We ran DFT-r2SCAN on Th2LaPS4 in Pmc21, orthorhombic and found that its cell volume per atom is 24.6 A^3/atom. We ran r²SCAN+U on TiFe2MgO6 in R3, rhombohedral and found that its magnetic moment is 0.00 Bohr magnetons per atom. When FeTiTaO6 in P-421m is calculated with DFT-PBE, the formation enthalpy is -2.44 eV per atom. When Cd2VCl6 in R-3 is calculated with DFT-PBE, the maximum on-site magnetic moment is 2.35 μB, the spontaneous magnetization is 0.00 T and the energy change from FM to the most stable non-FM ordering is -16 meV per magnetic atom. We ran DFT-HSE06 on PdLi2Se2 in Immm, orthorhombic and found that its calculated direct gap Eg^dir is 1.45 eV. When GdOF (gadolinium oxide fluoride) in Cm, monoclinic is calculated with DFT-r2SCAN (remark: the magnetic order is undecided), the maximum on-site magnetic moment is 6.85 μB, the spontaneous magnetization is 0.00 T and the energy change from FM to the most stable non-FM ordering is -4 meV per magnetic atom. We ran DFT-r2SCAN on InScF6 in Imma, orthorhombic and found that its density is 2.73 g/cm³, its energy relative to competing phases is 24 meV/atom and its cohesive energy (E_coh) is 4.97 eV per atom. When NO3Br in P212121 is calculated with r²SCAN+D4, the calculated direct gap Eg^dir is 2.52 eV. When Ti2Co5Be3 in R-3m is calculated with DFT-r2SCAN, the formation enthalpy is -0.28 eV per atom. Measurements on NiCl2 (R-3m) find a band gap of 4.7 eV (single crystal, 100 K, photoconductivity). When CdCl2-type nickel dichloride is calculated with DFT-HSE06, the calculated direct gap Eg^dir is 4.34 eV. When RbPbCl3 (rubidium lead trichloride) in Cmcm, orthorhombic is calculated with r²SCAN+rVV10, the magnetic moment is 0.00 Bohr magnetons per atom. When VFe2F6 in P42/mnm, tetragonal is calculated with r²SCAN+U, the cell volume per atom is 12.3 A^3/atom. When Al2Ga4AuPt2 in P-3m1, trigonal is calculated with DFT-r2SCAN, the formation enthalpy is -0.62 eV per atom. In the lab, LaKGeS4 (P21) shows a band gap of 3.34 eV. We ran DFT-HSE06 on LaKGeS4 in P21, monoclinic and found that its calculated direct gap Eg^dir is 3.51 eV. We ran DFT-PBE on LiCu3HfS4 in P-43m and found that its cell volume per atom is 19.8 A^3/atom. We ran DFT-r2SCAN on Li5AsF2 in P4/nmm, tetragonal and found that its formation enthalpy is -1.92 eV per atom. We ran DFT-r2SCAN on GaZnRhNi in I-4m2, tetragonal and found that its K0 is 189 GPa. When ZrBaTeSe2 in Pnma, orthorhombic is calculated with r²SCAN+D3, the magnetic moment is 0.00 Bohr magnetons per atom. When ordered Ba2CrW0.5Mo0.5O6 in R-3m, rhombohedral is calculated with r²SCAN+U, the formation enthalpy is -2.75 eV per atom. We ran DFT-r2SCAN on Ir2V5Si in Pmm2, orthorhombic (treated as non-magnetic) and found that its formation enthalpy is -0.57 eV per atom. When WMnLiCl6 in R3, rhombohedral is calculated with r²SCAN+U (remark: the magnetic order is undecided), the magnetic moment is 0.22 Bohr magnetons per atom. When YSn in I41/amd is calculated with DFT-r2SCAN, the formation enthalpy is -0.84 eV per atom. When NiSc2B2 in Pmmm, orthorhombic is calculated with DFT-PBE, the formation enthalpy is -0.64 eV per atom. We ran DFT-r2SCAN on Sn12Rh4La in Im-3, cubic and found that its cell volume per atom is 24.4 A^3/atom.